Task: estimate the SevenNet-0 (machine-learned potential) result for CdMgO2 (space group I-42d).
Answer: formation energy from the elements -1.84 eV/atom

Task: estimate the r2SCAN result for Zr2Ta2C3 (space group C2/m) (shear strain of +1.5% between the [001] and [010] directions).
Answer: average nearest-neighbour interatomic distance 2.199 Å, shortest Ta–neighbor distance in the first coordination shell 2.157 Å and longest Ta bond length in the first coordination shell 2.204 Å

Task: estimate the HSE06 result for Pt7Al (space group Fm-3m) (pressure: 2 GPa).
Answer: calculated energy band gap 0.00 eV

Task: estimate the r2SCAN result for MgTiAg4 (space group Cmmm) (+0.75% uniaxial strain along [100]).
Answer: longest Ag bond length in the first coordination shell 2.969 Å and avg. transverse strain εT -0.157 %

Q: What does HSE06 give for AlB4N5 (space group I-4m2) (-1.5% biaxial strain in the (100) plane)?
A: The calculated energy band gap is 4.57 eV.

Task: estimate the PBEsol result for Ti4Mo3 (space group Cm) (pressure: 15 GPa).
Answer: volume per atom 14.5 Å3/atom

Task: estimate the evGW0@r2SCAN result for Cd2SeTe (space group P3m1).
Answer: calculated energy band gap 1.25 eV

Task: estimate the PET-OMat-S (machine-learned potential) result for Mo3Co2NiSi3 (space group P3m1).
Answer: bulk elastic modulus 179 GPa

Q: What does PBEsol give for Pd3In7 (space group Im-3m) (-1.2% uniaxial strain along [001])?
A: The volume per atom is 20.9 Å3/atom.

Q: What does LDA give for Rn (space group P63/mmc)?
A: The volume per atom is 54.8 Å3/atom.

Q: What does rVV10 give for C16H6S6 (space group C2/c) (remark: without LO-TO splitting)?
A: The ω_max(Γ) is 3158 cm⁻¹.

Experiment gives unstrained Nb3Si (Ni3P type) a density of 7.3 g/cm³. Experiment gives unstrained Nb3Si (Pm-3n) a = 5.091 Å (X-ray diffraction).
Task: estimate the r2SCAN result for A15 Nb3Si (biaxially strained by +1.2% in the (111) plane).
Answer: a-axis lattice constant 5.116 Å, ρ 7.612 g/cm3, average nearest-neighbour interatomic distance 2.631 Å, shortest Nb–neighbor distance in the first coordination shell 2.558 Å, longest Nb bond length in the first coordination shell 3.183 Å and lattice strain Δd/d0 of the (111) planes -1.191 %

Q: What does HSE06 give for TiSn3S7Se (space group R3m) (ε_[0001] = -1%, uniaxial)?
A: The volume per atom is 23.0 Å3/atom.

Task: estimate the MS-B86bl result for Mg2Pt9Au (space group P4/mmm).
Answer: volume per atom 15.1 Å3/atom

Q: What does LDA give for RhCo3 (space group P-6m2)?
A: The magnetic moment is 1.31 μB per atom.

Q: What does PET-MAD-S 1.6+D3(BJ) (machine-learned potential) give for YHBrI (space group P-3m1)?
A: The min. optical phonon freq. at Γ (imag. as negative) is 18.41 cm⁻¹.

Task: estimate the optB86b-vdW result for Sr4CoAg3 (space group R-3m) (remark: not the ground state).
Answer: calculated energy band gap 0.00 eV

Q: What does PBEsol+DMFT give for PdPtSe2O6 (space group P-1)?
A: The largest long-lived d-shell local moment in the paramagnetic state is 0.000 Bohr magnetons and the instantaneous d-shell moment (maximum over sites) is 0.799 Bohr magnetons.

Task: estimate the HSE06 result for Mg2SiTe4 (space group I-42m).
Answer: bulk elastic modulus 24 GPa

Q: What does HSE06 give for LaYO3 (space group R-3) (biaxially strained by +0.75% in the (11-20) plane)?
A: The conduction-band effective mass is 0.54 m₀.

Q: What does HSE06 give for Hf6SnSi (space group Pm-3)?
A: The calculated energy band gap is 0.00 eV.

Q: What does LDA give for AgCO3 (space group R-3c)?
A: The near-Fermi-level density of states (DOS, window half-width ≈ 0.2 eV) is 0.511 states/eV per atom.

Task: estimate the PBEsol result for Sr2MgAl7 (space group P-4m2).
Answer: near-Fermi-level density of states (DOS, window half-width ≈ 0.2 eV) 0.230 states/eV per atom

Q: What does HSE06 give for CoPd2PtTe6 (space group R-3) (pressure: 1 GPa)?
A: The near-Fermi-level density of states (DOS, window half-width ≈ 0.2 eV) is 0.337 states/eV per atom.